{"formula": "Rb2HCl", "sg": "No. 123", "xc": "DFT-PBEsol", "transverse speed of sound in a polycrystal [km/s]": 1.781, "elastic Debye temperature [K]": 185.4}
{"formula": "In3Ga4Sb7", "sg": "R3m", "xc": "PET-OMat-S+D3(BJ) (machine-learned potential)", "elastic constant C44 [GPa]": 18.58, "Poisson's ratio (Hill average)": 0.292, "Vickers hardness (empirical estimate) [GPa]": 3.172, "longitudinal speed of sound in a polycrystal [km/s]": 3.583, "transverse speed of sound in a polycrystal [km/s]": 1.943, "elastic Debye temperature [K]": 204.5}
{"formula": "Pt6Ge2Si", "sg": "No. 189", "xc": "WC", "calculated band gap [eV]": 0.0}
{"formula": "In2B3AsBi4", "sg": "No. 160", "xc": "hybrid DFT (HSE06)", "calculated band gap [eV]": 0.0}
{"formula": "Ba4N2ClI", "sg": "No. 166", "xc": "DFT-PBEsol", "mean electron effective mass [electron masses]": 0.55}
{"formula": "Co3ZrB", "sg": "No. 221", "xc": "hybrid DFT (HSE06)", "remark": "without LO-TO splitting", "highest zone-center phonon frequency [cm⁻¹]": 672}
{"formula": "Pd2PtMg3", "sg": "No. 123", "xc": "MACE-MPA-0 (machine-learned potential)", "remark": "doubtful: it relaxed to a cell whose proportions differ from the given one's by over 8%", "bulk modulus [GPa]": 96}
{"formula": "ReSeTe", "sg": "Pm", "xc": "r2SCAN+D3(BJ)", "calculated band gap [eV]": 0.0}
{"formula": "AsO2", "sg": "No. 229", "xc": "rev-vdW-DF2", "remark": "without LO-TO splitting", "highest zone-center phonon frequency [cm⁻¹]": 572}
{"formula": "Zn2Mg2SeTe3", "sg": "R3m", "xc": "DFT-PBEsol", "elastic Debye temperature [K]": 208.6}
{"formula": "AlNb2MoW2", "sg": "C2/m", "xc": "SG4", "volume [Å³ per atom]": 16}
{"formula": "tetragonal ZrO2", "xc": "DFT (r2SCAN)", "volume [Å³ per atom]": 11, "measured": "volume 11.13 Å³/atom (diffraction)"}
{"formula": "InBa2O3F", "sg": "No. 129", "case": "+2% biaxial strain parallel to (001)", "xc": "GW (G0W0 from HSE06)", "calculated band gap [eV]": 4.1, "measured": "unstrained InBa2O3F (P4/nmm): band gap 4.28 eV (powder, diffuse reflectance)"}
{"formula": "SrMgZn2", "sg": "Amm2", "xc": "DFT-PBEsol", "bulk modulus [GPa]": 32}
{"formula": "ScYSi", "sg": "No. 129", "xc": "SCAN", "density of states within about 0.2 eV of the Fermi level [states/eV per atom]": 0.766}
{"formula": "Ga5HfTi2", "sg": "No. 107", "xc": "PET-OMat-S (machine-learned potential)", "remark": "without LO-TO splitting", "highest zone-center phonon frequency [cm⁻¹]": 248}